PBEsol run on hexagonal HfB₂, at 5 GPa finished: DOS within ~0.2 eV of E_F = 0.099 states/eV per atom, G_VRH = 266.9 GPa, Young's modulus (Voigt–Reuss–Hill average) = 609.5 GPa, elastic modulus C11 = 654.3 GPa, elastic modulus C12 = 79.39 GPa, elastic modulus C13 = 146.4 GPa; vs measured: HfB2 (P6/mmm) at ambient pressure: shear modulus = 223 GPa (ceramic), Young's modulus = 500 GPa (298 K)
SCAN run on BeWO4 (space group F-43m) finished: cell volume per atom = 20 A^3/atom
PET-OMAD-S (machine-learned potential) run on NaCl-type YSe (remark: without LO-TO splitting) finished: highest Γ-point phonon frequency = 208 cm-1
PBE run on rock-salt CaS (space group Fm-3m), at 2 GPa finished: theoretical energy gap = 2.3 eV; vs measured: CaS (Fm-3m) at ambient pressure: band gap = 4.41 eV
PBEsol run on TaReMoP₃ (space group P-6) finished: incompressibility = 242 GPa
PBE run on bcc Mo, at 5 GPa finished: DOS within ~0.2 eV of E_F = 0.627 states/eV per atom, mean carrier speed at the Fermi energy = 7.881 10⁵ m/s, G_VRH = 124.0 GPa, Young's modulus (Voigt–Reuss–Hill average) = 324.5 GPa, elastic modulus C11 = 489.8 GPa, elastic modulus C12 = 178.2 GPa; vs measured: Mo (Im-3m) at ambient pressure: shear modulus = 120 GPa (polycrystal, arc-cast), C11 = 463.7 GPa (single crystal, 273 K), C12 = 172.4 GPa (single crystal, 298 K, adiabatic); Mo (bcc, Im-3m) at ambient pressure: Young's modulus = 324 GPa (298 K)
PBEsol run on LiYS2 (space group R-3m) finished: cell volume per atom = 20 A^3/atom
PBEsol run on SrCd₂Ge₂ (space group I4/mmm) finished: cell volume per atom = 23 A^3/atom; vs measured: volume = 24.18 Å³/atom (diffraction)
HSE06@PBE run on Li2ZrN2 (space group P-3m1), +1% uniaxial strain along [11-20] finished: theoretical direct gap E_g,dir = 3.726 eV
RPBE run on zinc-blende BeSe (space group F-43m), +1.5% uniaxial strain along [111] finished: theoretical direct gap E_g,dir = 4.339 eV; vs measured: unstrained BeSe (zincblende, F-43m): smallest direct gap = 5.5 eV (direct gap at zone centre)
PBEsol run on TiRhCoAl (space group P4mm) finished: lattice constant a = 3.001 Å, lattice constant c = 5.758 Å, volumetric mass density = 7.582 g/cm³, average nearest-neighbor distance = 2.534 Å
PET-OMat-S (machine-learned potential) run on W₂PdB₂ (space group Immm) finished: formation energy = -0.2 eV atom⁻¹
PBE run on zinc-blende AlAs (space group F-43m) finished: hole conductivity effective mass (directional harmonic mean) = 0.226 m_0
r2SCAN run on δ-TiH₂ (space group Fm-3m), (001) biaxial strain, ε_∥ = -4.5%, ε_⊥ = 0 finished: basal-plane ρλ = 12.91 10⁻¹⁶ Ω m², ρ_0 × λ (∥ c) = 12.63 10⁻¹⁶ Ω m², energy relative to the unstrained structure = 26.80 meV per atom, ⟨σ_∥⟩ (tension positive) = -15.38 GPa
PBE0@PBE run on AgNCO (space group R3m), on the lattice of NaNCO finished: theoretical energy gap = 4.1 eV
PBEsol run on L12 TiRh₃ finished: incompressibility = 261 GPa